Task: estimate the rSCAN result for HfZr2SiO8 [Pmmm, #47].
Answer: hole effective mass m_h* harmonically averaged over directions 2.497 m₀

Q: What does PBEsol give for SrSc2HfO6 [Imm2, #44] (-1.5% biaxial strain in the (001) plane)?
A: The hole effective mass m_h* harmonically averaged over directions is 1.094 m₀, the ΔE vs. the undeformed cell is 4.045 meV atom⁻¹ and the direction-averaged in-plane stress σ_ip (positive for tension) is -3.544 GPa.

Q: What does PBE0@PBE give for a sheet of BiCl3?
A: The calculated lowest direct band-gap energy E_dir is 5.072 eV.

Task: estimate the LDA result for Te [Pm-3m] (-3% uniaxial strain along [110]).
Answer: near-Fermi-level density of states (DOS, window half-width ≈ 0.2 eV) 0.589 states/eV per atom and Fermi velocity averaged over the Fermi surface 15.11 10⁵ m/s

Q: What does PBE give for AgCoOS [R3m, #160] (remark: doubtful: the gap is so narrow that the bands may be inverted)?
A: The effective mass of electrons is 0.34 m₀.

Task: estimate the SevenNet-0+D3(BJ) (machine-learned potential) result for tetragonal zirconium(IV) oxide.
Answer: average volume per atom 11 Å³ per atom
As measured, it has a volume of 11.13 Å³/atom (diffraction).

Q: What does PBEsol give for Sn3SiO8 [R-3] (+2.4% biaxial strain in the (0001) plane)?
A: The ΔE vs. the undeformed cell is 17.30 meV atom⁻¹ and the direction-averaged in-plane stress σ_ip (positive for tension) is 11.24 GPa.

Q: What does MS2 give for ScBi2AlO6 [R3, #146] (remark: doubtful: it includes the strain energy of another functional's geometry)?
A: The formation energy is -2.2 eV/atom.